Calculated properties

Task: estimate the DFT (r2SCAN) result for Pt4GeTe5 (#166) (+1.2% (11-20) biaxial strain).
Answer: c-axis lattice parameter 48.78 Å, crystallographic density D_x 11.11 g/cm3, mean nearest-neighbor separation 2.777 Å, minimum first-shell distance around Te 2.741 Å, longest Te bond length in the first coordination shell 2.960 Å and strain component in the direction normal to (11-20) -1.107 %

Task: estimate the DFT (r2SCAN) result for BaNiPdP4 (#119) (-1% uniaxial deformation along [100]).
Answer: c-axis lattice parameter 5.893 Å, crystallographic density D_x 5.404 g/cm3, mean nearest-neighbor separation 2.392 Å, minimum first-shell distance around Ba 3.268 Å, longest Ba bond length in the first coordination shell 3.784 Å and ⟨ε_⊥⟩ 0.536 %

Q: What does DFT (r2SCAN) give for IrPtAg2Al4 (#99) (+1.5% uniaxial deformation along [100])?
A: The c-axis lattice parameter is 14.19 Å, the crystallographic density D_x is 9.717 g/cm3, the mean nearest-neighbor separation is 2.686 Å, the minimum first-shell distance around Al is 2.584 Å, the longest Al bond length in the first coordination shell is 3.136 Å and the ⟨ε_⊥⟩ is -0.545 %.

Q: What does DFT-PBEsol give for MgLi2SiS4 (#121) (remark: doubtful)?
A: The c-axis lattice parameter is 10.92 Å.

Task: estimate the DFT-PBEsol result for Zr2N2O (I4/mmm) (+1% biaxial strain in the (100) plane).
Answer: c-axis lattice parameter 11.13 Å, crystallographic density D_x 4.257 g/cm3, mean nearest-neighbor separation 2.039 Å, minimum first-shell distance around N 2.145 Å, longest N bond length in the first coordination shell 2.160 Å and strain component in the direction normal to (100) -1.381 %

Q: What does DFT (r2SCAN) give for Mg2Zn3SSe4 (#160) (-3% (10-10) biaxial strain)?
A: The c-axis lattice parameter is 48.28 Å, the crystallographic density D_x is 4.357 g/cm3, the mean nearest-neighbor separation is 2.416 Å, the minimum first-shell distance around Zn is 2.303 Å, the longest Zn bond length in the first coordination shell is 2.464 Å and the strain component in the direction normal to (10-10) is 2.753 %.

Task: estimate the DFT (r2SCAN) result for YSc2InN (#123) (+1.5% (100) biaxial strain).
Answer: c-axis lattice parameter 4.820 Å, crystallographic density D_x 5.173 g/cm3, mean nearest-neighbor separation 2.475 Å, minimum first-shell distance around In 3.201 Å, longest In bond length in the first coordination shell 3.324 Å and strain component in the direction normal to (100) -0.811 %

Task: estimate the DFT (r2SCAN) result for LiCaLuF6 (P3) (-0.8% uniaxial strain along [1-100]).
Answer: c-axis lattice parameter 3.563 Å, crystallographic density D_x 5.576 g/cm3, mean nearest-neighbor separation 2.159 Å, minimum first-shell distance around Li 2.083 Å and longest Li bond length in the first coordination shell 2.199 Å

Task: estimate the DFT-PBEsol result for Ti3MoRu3Co (#99) (+1% (100) biaxial strain).
Answer: c-axis lattice parameter 12.36 Å, crystallographic density D_x 8.909 g/cm3, mean nearest-neighbor separation 2.608 Å, minimum first-shell distance around Ru 2.621 Å, longest Ru bond length in the first coordination shell 3.259 Å and strain component in the direction normal to (100) -0.826 %

Task: estimate the DFT-PBEsol result for LiCd2ScTe4 (#121) (remark: doubtful).
Answer: c-axis lattice parameter 12.76 Å

Task: estimate the DFT (r2SCAN) result for Ti4W5 (#164) (+2% (10-10) biaxial strain).
Answer: c-axis lattice parameter 8.228 Å, crystallographic density D_x 12.59 g/cm3, mean nearest-neighbor separation 2.638 Å, minimum first-shell distance around Ti 2.651 Å, longest Ti bond length in the first coordination shell 3.205 Å and strain component in the direction normal to (10-10) -2.260 %

Task: estimate the DFT (r2SCAN) result for HfTi4MoSi4 (#83) (+2.4% uniaxial deformation along [110]).
Answer: c-axis lattice parameter 3.385 Å, crystallographic density D_x 6.190 g/cm3, mean nearest-neighbor separation 2.517 Å, minimum first-shell distance around Ti 2.550 Å, longest Ti bond length in the first coordination shell 2.712 Å and ⟨ε_⊥⟩ -0.654 %

Task: estimate the hybrid DFT (HSE06) result for Cd6S2SeTe3 (P3m1) (-1.6% biaxial strain in the (10-10) plane).
Answer: c-axis lattice parameter 21.43 Å, crystallographic density D_x 5.480 g/cm3, mean nearest-neighbor separation 2.649 Å, minimum first-shell distance around Te 2.772 Å, longest Te bond length in the first coordination shell 2.813 Å and strain component in the direction normal to (10-10) 1.610 %

Task: estimate the hybrid DFT (HSE06) result for Ge-III (+3% (100) biaxial strain).
Answer: c-axis lattice parameter 7.274 Å, crystallographic density D_x 5.528 g/cm3, mean nearest-neighbor separation 2.493 Å, minimum first-shell distance around Ge 2.491 Å, longest Ge bond length in the first coordination shell 2.557 Å and strain component in the direction normal to (100) -0.585 %
When Ge (γ, tP12, P43212) is measured, the density is 5880 kg/m³ (metastable, decompressed from high pressure). When unstrained Ge (γ, tP12, P41212) is measured, a = 5.93, c = 6.98 Å (metastable, decompressed from β-Ge).

Task: estimate the r²SCAN+rVV10 result for PtN2O2 (R-3m) (remark: doubtful: two programs disagree under rev-vdW-DF2).
Answer: c-axis lattice parameter 23.29 Å

Task: estimate the hybrid DFT (HSE06) result for Mg5SSeTe3 (#160) (-1.2% uniaxial deformation along [1-100]).
Answer: c-axis lattice parameter 54.02 Å, crystallographic density D_x 3.453 g/cm3, mean nearest-neighbor separation 2.617 Å, minimum first-shell distance around S 2.441 Å, longest S bond length in the first coordination shell 2.598 Å and ⟨ε_⊥⟩ 0.389 %

Q: What does DFT (r2SCAN) give for Sc3N (#167) (-0.5% (10-10) biaxial strain)?
A: The c-axis lattice parameter is 15.64 Å, the crystallographic density D_x is 3.412 g/cm3, the mean nearest-neighbor separation is 2.244 Å, the minimum first-shell distance around N is 2.241 Å, the longest N bond length in the first coordination shell is 2.253 Å and the strain component in the direction normal to (10-10) is 0.369 %.

Task: estimate the DFT (r2SCAN) result for B5P2Bi2Sb (#160) (-1.2% (11-20) biaxial strain).
Answer: c-axis lattice parameter 43.60 Å, crystallographic density D_x 6.777 g/cm3, mean nearest-neighbor separation 2.076 Å, minimum first-shell distance around Bi 2.248 Å, longest Bi bond length in the first coordination shell 2.363 Å and strain component in the direction normal to (11-20) 0.469 %

Task: estimate the DFT (r2SCAN) result for GaAl2N2As (#156) (-0.75% (10-10) biaxial strain).
Answer: c-axis lattice parameter 16.82 Å, crystallographic density D_x 4.549 g/cm3, mean nearest-neighbor separation 2.002 Å, minimum first-shell distance around N 1.891 Å, longest N bond length in the first coordination shell 2.006 Å and strain component in the direction normal to (10-10) 0.654 %

Task: estimate the DFT (r2SCAN) result for Y2RuZnC (#123) (-2% (100) biaxial strain).
Answer: c-axis lattice parameter 3.793 Å, crystallographic density D_x 6.446 g/cm3, mean nearest-neighbor separation 2.358 Å, minimum first-shell distance around C 1.896 Å, longest C bond length in the first coordination shell 1.896 Å and strain component in the direction normal to (100) 0.693 %

Task: estimate the r²SCAN+D3(BJ) result for TaSe2 (#166) (+1.6% uniaxial deformation along [1-100]).
Answer: c-axis lattice parameter 19.17 Å, crystallographic density D_x 8.282 g/cm3, mean nearest-neighbor separation 2.593 Å, minimum first-shell distance around Ta 2.593 Å, longest Ta bond length in the first coordination shell 2.601 Å and ⟨ε_⊥⟩ -0.276 %
Experimentally, unstrained TaSe2 (3R, R-3m) has a = 3.428, c = 19.1 Å (phase reported at Ta excess x 0.03-0.25). Experimentally, unstrained TaSe2 (CdCl2 type, R-3m) has a density of 8.593 g/cm³ (powder, X-ray density).

Task: estimate the DFT (r2SCAN) result for Fe4AlSi3 (#123) (-2.4% (100) biaxial strain).
Answer: c-axis lattice parameter 5.373 Å, crystallographic density D_x 6.917 g/cm3, mean nearest-neighbor separation 2.314 Å, minimum first-shell distance around Al 2.346 Å, longest Al bond length in the first coordination shell 2.403 Å and strain component in the direction normal to (100) 1.482 %

Task: estimate the hybrid DFT (HSE06) result for stannite-type Cu2HgSiTe4 (+2% uniaxial deformation along [100]).
Answer: c-axis lattice parameter 11.81 Å, crystallographic density D_x 6.356 g/cm3, mean nearest-neighbor separation 2.593 Å, minimum first-shell distance around Cu 2.593 Å, longest Cu bond length in the first coordination shell 2.596 Å and ⟨ε_⊥⟩ -0.832 %
In the lab, unstrained Cu2HgSiTe4 (stannite, I-42m) shows a density of 6.551 g/cm³ (300 K, X-ray). In the lab, unstrained Cu2HgSiTe4 (tetragonal, I-42m) shows a = 6.092, c = 11.831 Å.

Task: estimate the DFT (r2SCAN) result for K3In2Br5 (#139) (-2.4% (100) biaxial strain).
Answer: c-axis lattice parameter 32.28 Å, crystallographic density D_x 3.516 g/cm3, mean nearest-neighbor separation 3.222 Å, minimum first-shell distance around In 3.228 Å, longest In bond length in the first coordination shell 3.306 Å and strain component in the direction normal to (100) 2.293 %

Task: estimate the hybrid DFT (HSE06) result for MgGaSbS (#160) (remark: doubtful: two programs disagree under PBEsol).
Answer: c-axis lattice parameter 20.51 Å

Task: estimate the HSE06+D3 result for epsilon-InSe (P-6m2) (+1.2% uniaxial strain along [11-20]).
Answer: c-axis lattice parameter 17.06 Å, crystallographic density D_x 5.323 g/cm3, mean nearest-neighbor separation 2.639 Å, minimum first-shell distance around In 2.639 Å, longest In bond length in the first coordination shell 2.790 Å and ⟨ε_⊥⟩ -0.350 %
Experiment gives InSe (ε-2H, P-6m2) c = 16.7 Å (single crystal, undoped, melt-grown, convergent beam electron diffraction). Experiment gives unstrained InSe (rhombohedral, R3m) a density of 5.59 g/cm³.

Task: estimate the DFT-PBEsol result for V3Mn4Si (#166) (-1% uniaxial deformation along [1-100]).
Answer: c-axis lattice parameter 19.68 Å, crystallographic density D_x 7.441 g/cm3, mean nearest-neighbor separation 2.401 Å, minimum first-shell distance around V 2.386 Å, longest V bond length in the first coordination shell 2.861 Å and ⟨ε_⊥⟩ 0.297 %

Q: What does DFT (r2SCAN) give for LiCa2RuO6 (I4/m) (-0.8% uniaxial strain along [110])?
A: The c-axis lattice parameter is 7.922 Å, the crystallographic density D_x is 4.311 g/cm3, the mean nearest-neighbor separation is 1.988 Å, the minimum first-shell distance around Ca is 2.400 Å, the longest Ca bond length in the first coordination shell is 2.632 Å and the ⟨ε_⊥⟩ is 0.228 %.

Task: estimate the hybrid DFT (HSE06) result for SiGe (#187) (+0.75% (10-10) biaxial strain).
Answer: c-axis lattice parameter 12.94 Å, crystallographic density D_x 3.880 g/cm3, mean nearest-neighbor separation 2.395 Å, minimum first-shell distance around Ge 2.399 Å, longest Ge bond length in the first coordination shell 2.490 Å and strain component in the direction normal to (10-10) -0.321 %

Q: What does hybrid DFT (HSE06) give for cubic double perovskite Sr2AlTaO6?
A: The c-axis lattice parameter is 7.785 Å, the crystallographic density D_x is 6.746 g/cm3 and the mean nearest-neighbor separation is 2.089 Å.

Task: estimate the DFT-PBEsol result for BaMn2As2 (#139) (+2% (100) biaxial strain).
Answer: c-axis lattice parameter 13.28 Å, crystallographic density D_x 6.121 g/cm3, mean nearest-neighbor separation 2.652 Å, minimum first-shell distance around Ba 3.424 Å, longest Ba bond length in the first coordination shell 4.090 Å and strain component in the direction normal to (100) -1.094 %
When unstrained BaMn2As2 (tetragonal ThCr2Si2-type, I4/mmm) is measured, a = 4.154, c = 13.415 Å (10 K, neutron powder diffraction).

Q: What does DFT (r2SCAN) give for infinite-layer SrCuO2 (#123) (-1.2% (100) biaxial strain)?
A: The c-axis lattice parameter is 3.407 Å, the crystallographic density D_x is 5.874 g/cm3, the mean nearest-neighbor separation is 2.101 Å, the minimum first-shell distance around Sr is 2.574 Å, the longest Sr bond length in the first coordination shell is 2.604 Å and the strain component in the direction normal to (100) is 0.804 %.
In the lab, unstrained SrCuO2 (Cmcm) shows a density of 5.32 g/cm³ (single crystal, X-ray density). In the lab, unstrained SrCuO2 (P4/mmm) shows a = 3.926, c = 3.432 Å (powder).